| Compound | Space group | Functional | Result | expt. |
|---|---|---|---|---|
| rock salt LiBr | - | r2SCAN | volume 20.6 Å³ per atom | volume = 20.81 Å³/atom (diffraction) |
| SiCO4 | Pmn21 | r2SCAN+rVV10 | total magnetic moment per atom 0.00 Bohr magnetons per atom | - |